Simulation summary

When cubic Ag2CuSn (Fm-3m) is calculated with MACE-MPA-0 (machine-learned potential), the lowest ω_opt(Γ) (< 0 if imaginary) is 78.47 cm⁻¹.
When TiSiN2O (Cc) is calculated with SevenNet-0 (machine-learned potential), the lowest ω_opt(Γ) (< 0 if imaginary) is 130.8 cm⁻¹.
When a sheet of GaSe (-1.5% uniaxial strain in its plane, at right angles to a shortest lattice vector) is calculated with r2SCAN+D3(BJ)-ATM, the lowest ω_opt(Γ) (< 0 if imaginary) is 57.52 cm⁻¹.
We ran SevenNet-l3i5 (machine-learned potential) on orthorhombic BeCdSSe (Pmm2) and found that its lowest ω_opt(Γ) (< 0 if imaginary) is 76.15 cm⁻¹.
When tetragonal tungsten(VI) oxide (P4/nmm) (uniaxially strained by +1% along [110]) is calculated with PET-MAD-S 1.6 (machine-learned potential), the lowest ω_opt(Γ) (< 0 if imaginary) is -186.8 cm⁻¹.
We ran PET-MAD-S 1.6 (machine-learned potential) on monoclinic Ag4Cl5Na (C2/m) and found that its lowest ω_opt(Γ) (< 0 if imaginary) is 33.95 cm⁻¹.
We ran r2SCAN+rVV10 on hexagonal MoS2Te2W (P-6m2) (shear strain of +2.25% between the [11-20] and [0001] directions) and found that its lowest ω_opt(Γ) (< 0 if imaginary) is 22.97 cm⁻¹.
When 3R-copper indium oxide (uniaxially strained by -2% along [0001]) is calculated with DFT-PBE, the lowest ω_opt(Γ) (< 0 if imaginary) is 120.9 cm⁻¹.
When orthorhombic AsIn6P5 (C222) ((001)-plane biaxial strain: -2.4%) is calculated with DFT-PBE, the lowest ω_opt(Γ) (< 0 if imaginary) is 54.97 cm⁻¹.
When rhombohedral AlGaN2 (R-3m) is calculated with rev-vdW-DF2, the lowest ω_opt(Γ) (< 0 if imaginary) is 175.2 cm⁻¹.
When hexagonal B2NSb (P-6m2) is calculated with vdW-DF-C09, the lowest ω_opt(Γ) (< 0 if imaginary) is -362.8 cm⁻¹.
We ran DFT-PBEsol on cubic BaFeH6Sr (F-43m) (at the lattice parameters of BaCaFeH6) and found that its lowest ω_opt(Γ) (< 0 if imaginary) is 125.9 cm⁻¹.
When trigonal Be5CdSe6 (P3m1) is calculated with DFT-PBEsol, the lowest ω_opt(Γ) (< 0 if imaginary) is 33.41 cm⁻¹, the mean electronic dielectric constant ε∞ is 6.479 and the mean long-wavelength refractive index is 2.545.
When cristobalite-type boron phosphate (I-4) is calculated with DFT-PBEsol, the lowest ω_opt(Γ) (< 0 if imaginary) is 224.2 cm⁻¹, the mean electronic dielectric constant ε∞ is 2.647, the mean long-wavelength refractive index is 1.627 and the birefringence (ne − no) is 0.006. Measurements on BPO4 (I-4) find an electronic permittivity of 2.7 (tetragonal I-4, single crystal, in the basal plane, 300 K, FTIR reflectivity), a refractive index of 1.597 (high-cristobalite type, at 589 nm, mean index) and a size of the birefringence of 0.0052 (at 1014 nm).
When CaF2-type nickel disilicide is calculated with GFN1-xTB (tight binding), the lowest ω_opt(Γ) (< 0 if imaginary) is 175.7 cm⁻¹.
When hcp ruthenium ((0001)-plane biaxial strain: -0.5%) is calculated with DFT-PBEsol, the lowest ω_opt(Γ) (< 0 if imaginary) is 196.3 cm⁻¹.
We ran DFT (LDA) on a freestanding sheet of titanium disulfide and found that its lowest ω_opt(Γ) (< 0 if imaginary) is 184.4 cm⁻¹.
When a sheet of VS2 is calculated with DFT-PBEsol, the lowest ω_opt(Γ) (< 0 if imaginary) is 249.6 cm⁻¹.
When rhombohedral MoNb3O6 (R3) is calculated with PET-OMat-S (machine-learned potential), the lowest ω_opt(Γ) (< 0 if imaginary) is 145.3 cm⁻¹.
When CaCl2-type calcium bromide ((100)-plane biaxial strain: +2.4%) is calculated with DFT-r2SCAN, the lowest ω_opt(Γ) (< 0 if imaginary) is 36.05 cm⁻¹.
When LiPdGa2 (Fm-3m) is calculated with DFT-PBEsol, the lowest ω_opt(Γ) (< 0 if imaginary) is 147.4 cm⁻¹.
We ran PET-OMat-S (machine-learned potential) on a freestanding sheet of Ge2SSe and found that its lowest ω_opt(Γ) (< 0 if imaginary) is -117.6 cm⁻¹.
When orthorhombic AuPd5Sn2 (Amm2) is calculated with PET-OMat-S (machine-learned potential), the lowest ω_opt(Γ) (< 0 if imaginary) is 42.36 cm⁻¹.
We ran PET-MAD-S 1.6 (machine-learned potential) on hexagonal FGaHfN2 (P-6m2) and found that its lowest ω_opt(Γ) (< 0 if imaginary) is 121.8 cm⁻¹.